When a neutral niobium-site vacancy in NbTiC (space group R-3m) (24 atoms per supercell) is calculated with DFT-r2SCAN, the electronic density of states near the Fermi level (within about 0.4 eV) is 0.608 states/eV per atom.

When a gallium-for-zinc substitution (next to 4 Al, 4 Ta and 4 Zn) in Al3Zn3Ta2 (space group Pmmm) (site fraction 1/12) is calculated with DFT-HSE06, the substitution energy E_sub is 0.17 eV.

When Mg2BaTeS2 (space group Immm) is calculated with DFT-PBEsol, the enthalpy of mixing ΔH_mix from the Immm end members BaMg2S3 and BaMg2Te3 is 11.20 meV atom⁻¹.

We ran DFT-r2SCAN on the MnLiF4(010) surface (space group P2_1/c) (9.3 Å thick) and found that its γ_surf is 0.47 J/m^2.

We ran DFT-PBEsol on the (110) surface of TiNbMnRu (space group P4mm) (19.3 Å film) and found that its WF is 4.58 eV.

When neutral antisite bismuth on the scandium sublattice (next to 1 As, 2 Bi and 3 Sb) in Sc4AsSb2Bi (space group P2/m) (supercell size: 32 atoms, reference: pure elements) is calculated with DFT-HSE06 (remark: doubtful: it includes the strain energy of another functional's geometry), the E_form is 3.58 eV.

We ran AK13 on RuBa3NaO6 (space group R-3c) (remark: not the ground state) and found that its calculated largest spacing between adjacent energy levels near the Fermi level is 1.357 eV and its calculated highest occupied to lowest unoccupied eigenvalue gap is 1.357 eV.

When Zn4MgS3Se2 (space group I-4m2) is calculated with DFT-HSE06, the volume per atom is 21.7 Å^3/atom.

When SnPbK2GeSe4 (space group Cm) is calculated with DFT-PBEsol, the volume per atom is 28.8 Å^3/atom.

We ran DFT-r2SCAN on V3C2 (space group Cmcm) and found that its cell parameter a is 2.920 Å, its lattice constant b is 9.380 Å, its cell length c is 7.081 Å, its density is 6.056 g/cc, its ⟨dNN⟩ is 1.997 Å and its mean interatomic distance between carbon and its 6 nearest neighbouring atoms is 2.087 Å.

We ran SOGGA on Cu2Ce2O2TeS (space group Imma) (remark: doubtful: it includes the strain energy of another functional's geometry) and found that its formation enthalpy is -1.83 eV per atom.

We ran DFT-HSE06 on the AgNa4Cl5(11-20) surface (space group R-3m) (4.0 Å thick) (remark: doubtful: it includes the strain energy of another functional's geometry) and found that its γ_surf is 0.27 J/m^2.

When a neutral strontium-site vacancy in SrLiP (space group P4/nmm) (24 atoms per supercell) is calculated with DFT-r2SCAN, the mean outward relaxation of the nearest neighbours around the defect is -0.072 Å and the maximum host-atom displacement is 0.297 Å.

We ran MACE-MPA-0 (machine-learned potential) on a neutral indium-site vacancy in InCa3N3 (space group P6_3/m) (supercell size: 28 atoms, reference: pure elements) and found that its E_form is 2.79 eV.

When the AlPd6Ba2Sb(11-20) surface (space group R-3m) (10.3 Å thick) is calculated with DFT-HSE06 (remark: doubtful: it includes the strain energy of another functional's geometry), the γ_surf is 0.82 J/m^2.

When a gallium-for-tin substitution (site 3 of 6) in Sn2CuAu (space group P1) (site fraction 1/12) is calculated with vdW-DF2, the electronic density of states near the Fermi level (within about 0.4 eV) is 0.354 states/eV per atom.

When a magnesium-for-silicon substitution in FeB-type TiSi (space group Pnma) (6.25% Mg doping) is calculated with DFT-r2SCAN, the cell parameter a is 6.530 Å, the lattice constant b is 3.657 Å, the cell length c is 5.021 Å, the mean dopant–neighbour distance over the 9 closest atoms is 2.679 Å and the change in cell volume per atom is 1.692 %.

We ran TPSS on Cd4FeOSe4 (space group I-4) and found that its magnetization M is 0.40 μB/atom.

When the VO2(100) surface (space group I4/m) (15.0 Å thick) is calculated with SOGGA, the electronic density of states near the Fermi level (within about 0.2 eV) is 0.444 states/eV per atom, the near-EF spin polarization is 99.39 % and the maximum site-projected spin moment is 1.240 μB.

When CuIrB (space group Fdd2) is calculated with DFT-PBEsol, the volume per atom is 11.5 Å^3/atom. Measurements on it find a volume of 11.74 Å³/atom (diffraction).

We ran PET-MAD-S 1.6 (machine-learned potential) on the (111) surface of WMo (space group Fd-3m) (7.3 Å film) and found that its γ_surf is 3.78 J/m^2.

We ran TM on neutral antisite aluminum on the nickel sublattice in Al4AgNiCo2 (space group Cmmm) (supercell size: 32 atoms, reference: pure elements) (remark: doubtful: it includes the strain energy of another functional's geometry) and found that its E_form is 1.78 eV.

We ran DFT-PBEsol on Cd4FeOTe3Se (space group P1) and found that its volume per atom is 27.0 Å^3/atom.

When the HgMgTe2(110) surface (space group I-42d) (6.8 Å thick) is calculated with DFT-PBEsol, the electron affinity is 3.79 eV.